First-principles data

- PbTiO₂Se (No. 123): DFT-PBE C44 26.06 GPa, ν_VRH 0.277, longitudinal acoustic velocity (polycrystalline average) 4.963 km/s, transverse sound velocity vt of the polycrystalline aggregate 2.756 km/s, Debye temperature (elastic) 356.3 K
- W₂Co₂₁B₆ (No. 225): DFT-PBE largest single-site spin moment (m_max) 1.620 Bohr magnetons
- Mn₃AlC (No. 221): DFT (LDA) density of states within about 0.2 eV of the Fermi energy 0.773 states/eV per atom, electron spin polarization in an energy window around EF -30.85 %, largest single-site spin moment (m_max) 1.203 Bohr magnetons; vs expt.: ordered moment = 1.25 μB (perovskite type, for Mn)
- BaCaTi₂O₆ (No. 123), +1.6% uniaxial strain along [110]: DFT-r2SCAN me* 0.63 m_0
- WMo3N4 (P-3m1), +2% biaxial strain in the (0001) plane: DFT-PBEsol atomic volume 10.1 Å³ per atom
- rock-salt CaS (Fm-3m): PBE+D3 atomic volume 22.9 Å³ per atom; vs expt.: volume = 23.03 Å³/atom (diffraction)
- divanadium trioxide (V₂O₃) (No. 62): TPSS density of states within about 0.4 eV of the Fermi energy 0.537 states/eV per atom, electron spin polarization in an energy window around EF 65.36 %, largest single-site spin moment (m_max) 1.657 Bohr magnetons; vs expt.: V2O3 (monoclinic, C2/c): ordered moment = 1.2 μB (for V, antiferromagnetic phase)
- RbMgScN2 (P-4m2): DFT-PBE (remark: without LO-TO splitting) maximum zone-center phonon frequency (no LO-TO splitting) 486 cm⁻¹
- HfZr4O10 (I4/m), -0.75% biaxial strain in the (001) plane: DFT-PBEsol calculated VBM–CBM gap 3.31 eV
- Fe₂Co₃Pt₃ (No. 69), on the lattice of Fe2Co3Ni3: DFT-r2SCAN net magnetic moment μ 1.48 μB per atom
- HfMoO₄ (No. 4): DFT-PBE heat of formation -2.57 eV per atom
- Fe₂CoGa (No. 123): PET-OMat-S (machine-learned potential) lowest Γ-point phonon frequency excluding acoustic modes (imaginary reported as negative) 155.8 cm⁻¹
- Ta₂VMoS₈ (No. 25): r2SCAN+D3(BJ) atomic volume 18.6 Å³ per atom
- HfZrGe₂O₈ (No. 6): PBEsol+U direction-averaged hole mass mh (harmonic mean) 1.784 m_0
- MgZnO₂ (No. 123), +1% uniaxial strain along [100]: LDA (VWN) me* 0.25 m_0
- MoSi₇C₈ (No. 160), -0.5% uniaxial strain along [0001]: DFT-r2SCAN ⟨ε⊥⟩ 0.058 %
- SrCaZr2O6 (Imm2), at 5 GPa: PBE0@PBE calculated direct gap Eg,dir 6.473 eV
- WMo2S6 (Cm): PBE0@PBE calculated direct gap Eg,dir 2.147 eV
- MoFeCuIn (P4mm): PET-OMat-S (machine-learned potential) C11 70.62 GPa, C12 98.88 GPa, C13 89.55 GPa, C33 124.3 GPa, C44 77.31 GPa
- CdHgBe₂S₄ (No. 156): DFT-r2SCAN direction-averaged hole mass mh (harmonic mean) 0.625 m_0, VRH shear modulus G 28.64 GPa, Young's modulus (Voigt–Reuss–Hill average) 75.55 GPa, C11 94.09 GPa, C12 46.61 GPa
- simple cubic elemental bismuth: DFT-PBE atomic volume 35.1 Å³ per atom; vs expt.: Bi (R-3m): volume = 34.99 Å³/atom (4 K, diffraction)
- bcc elemental iron (No. 229): DFT-PBE a-axis length 2.843 angstrom, ρ 8.073 g/cm³, mean NN distance 2.462 angstrom; vs expt.: a = 2.866 Å (bcc, ferrite phase in carbon steel), density = 7.9 g/cm³ (99.95% pure)
- AlBP₂, two-dimensional crystal: DFT (LDA) average in-plane Young's modulus Y2D 86.13 N/m
- TiNi₃GeSi₃ (No. 6): DFT-PBE density of states within about 0.2 eV of the Fermi energy 0.627 states/eV per atom